First-principles data

| compound | space group | system | theory | remark | calculated band gap [eV] | experimental value |
|---|---|---|---|---|---|---|
| Ga3LaRu2 | P6/mmm | - | hybrid DFT (HSE06) | - | 0.0 | - |
| Ag3SbO4 | P-43n | +1% uniaxial strain along [110] | hybrid DFT (HSE06) | doubtful | 0.7 | - |
| KLi2Sb | R-3m | - | r2SCAN0 | - | 2.0 | - |
| Be4Te3O | P-43m | - | hybrid DFT (HSE06) | - | 0.6 | - |
| Cu2Ga3Ta | P4/mmm | - | MS2 | - | 0.0 | - |
| Bi2HgSn | I-42d | - | TASK | - | 0.0 | - |
| B4VZr | P6/mmm | - | rVV10 | - | 0.0 | - |
| MgCN2 | R-3m | -2.4% uniaxial strain along [11-20] | GLLB-SC | - | 6.1 | - |
| GeI6ScTl | P312 | - | GLLB-SC | - | 3.5 | - |
| Al8As3N5 | I-4m2 | - | r2SCAN+rVV10 | - | 0.0 | - |
| CGeTi2 MAX phase | P6_3/mmc | under biaxial strain of +1.5% in the (10-10) plane | hybrid DFT (HSE06) | - | 0.0 | unstrained CGeTi2 (P63/mmc): band gap 0 eV (a metal, no gap) |
| SeTe2 | P6_3mc | +2% strain applied along the [1-100] axis | GW (G₀W₀@r2SCAN) | - | 0.6 | - |